First-principles data

ordered In0.4Ga0.2Al0.4N (space group Cm) | PET-OMat-S+D3(BJ) (machine-learned potential) | bulk modulus B: 160 GPa
wurtzite GaAs (space group P63mc), (10-10) surface, 3.5 Å film | DFT-PBE (remark: doubtful: it includes the strain energy of another functional's geometry) | γ_surf: 0.39 J/m²; vs lab value: GaAs (zinc-blende, F-43m): surface energy = 0.86 J/m² ((110) face)
BiPt2Lu2Sb(11-20) surface (space group R3m), slab thickness = 6.9 Å | DFT-PBEsol (remark: doubtful) | density of states N(E) averaged over approximately E_F ± 0.2 eV: 0.272 states/eV per atom
TaSi3C4 (space group P3m1) | DFT-PBEsol | density of states N(E) averaged over approximately E_F ± 0.4 eV: 0.288 states/eV per atom
beta-GaS (space group P63/mmc), 2D form, 1-layer slab | HSE06@PBE | calculated lowest direct band-gap energy E_dir: 3.599 eV; vs lab value: bulk GaS (P63/mmc): smallest direct gap = 3.05 eV
SnGe2SeTe2(010) surface (space group Cm), slab thickness = 6.3 Å | PW91 | CBM depth below vacuum: 4.24 eV
scheelite HfGeO4, V_Ge[0] center, calculated in a cell of 24 atoms | DFT-PBE | calculated widest gap in the density of states around E_F: 3.416 eV | calculated energy separation between the highest filled and lowest empty states: 0.377 eV
MoRu (space group P-6m2) | BLYP | density of states N(E) averaged over approximately E_F ± 0.2 eV: 0.912 states/eV per atom | mean carrier speed at the Fermi energy: 5.254 10⁵ m/s
AlAs(110) surface, slab thickness = 10.0 Å | DFT (LDA) | γ_surf: 0.91 J/m²
HfVO4 (space group Cmmm), neutral Hf-on-V antisite, 24-atom cell, from the pure elements | DFT-PBEsol (remark: doubtful) | formation enthalpy: -3.65 eV
Cu3PTe4 (space group I-42m), Hg_Cu center (site 1 of 2), 1/12 substitution | DFT-r2SCAN | substitution energy: 0.38 eV
Li4AgNa3Se4 (space group P-43m) | PET-OMat-S (machine-learned potential) | formation energy from the elements: -1.00 eV/atom